First-principles data

We ran GGA-PBEsol on Mn2CoGe in F-43m (at 4 GPa) and found that its magnetization M is 0.8 Bohr magnetons per atom. As measured, Mn2CoGe (F-43m) at ambient pressure has a saturation moment per atom of 0.7475 μB (polycrystal, 5 K, SQUID).
When Mg2SeS in Pmc21 is calculated with HSE, the calculated minimum direct energy gap is 4.029 eV, the directionally averaged hole effective mass (harmonic mean) is 0.698 m₀ and the median optical transition energy is 7.807 eV.
We ran LDA on BaSrH2Br4 in P1 (P1 order with 67% unlike pairs) and found that its calculated band gap is 4.7 eV.
When Hf3SiC in Cmcm (-0.8% biaxial strain in the (001) plane) is calculated with r²SCAN, the mean atomic volume is 16 Å^3/atom.
When Ni2Pd2Au3In2 in P-1 (P-1 order with 43% unlike pairs) is calculated with GGA-PBEsol, the ΔEf is -0.2 eV atom⁻¹.
When CoTeMoO6 in P2_12_12 is calculated with GW (G0W0@r2SCAN) (remark: not the ground state), the calculated band gap is 2.9 eV.
We ran r²SCAN on CdAsP in C2 (at 1 GPa) and found that its maximum distance from Cd to its first-shell neighbors is 2.955 Å and its volume strain εV is -2.085 %.
We ran r²SCAN on Sn3Si6C in Imm2 (-0.5% biaxial strain in the (001) plane) and found that its lattice constant a is 3.887 Å, its lattice constant b is 3.909 Å, its length of lattice vector c is 28.46 Å, its density is 4.122 g/cm3, its average distance from each atom to its closest neighbor is 2.338 Å and its shortest bond length from Sn to its first coordination sphere is 2.297 Å.
When CuSiP2 in I-42d (-2.4% uniaxial strain along [100]) is calculated with r²SCAN, the density of states within about 0.2 eV of the Fermi energy is 0.517 states/eV per atom, the total energy per atom referenced to zero strain is -0.087 meV per atom and the uniaxial stress σ (positive in tension) is -0.155 GPa.
We ran LC-ωPBE on SiSe in Imma and found that its calculated band gap is 5.3 eV.
We ran GLLB-SC on Ga3AlN4 in P3m1 (+1.6% uniaxial strain along [0001], other dimensions held) and found that its directionally averaged hole effective mass (harmonic mean) is 0.634 m₀.
When MoZn2Cu in I4/mmm is calculated with GGA-PBEsol, the magnetization M is 0.2 Bohr magnetons per atom.
We ran r²SCAN on Mg2ZrPbO6 in R3 (on the lattice of Mg2ZrSnO6) and found that its average distance from each atom to its closest neighbor is 2.026 Å and its mean distance between the lead site and the 6 closest atoms is 2.180 Å.
When C18H22Al2O4Se2 in P-1 (at 3 GPa) is calculated with DD-r2SCANH, the calculated band gap is 5.9 eV.
When LiO2Br in P4_2/ncm (+2.4% biaxial strain in the (001) plane) is calculated with r2SCAN-L, the calculated band gap is 1.9 eV.
When CePdSi in P63/mmc is calculated with SevenNet-0 (machine-learned potential) (remark: without LO-TO splitting), the highest Γ-point phonon frequency is 287 cm-1.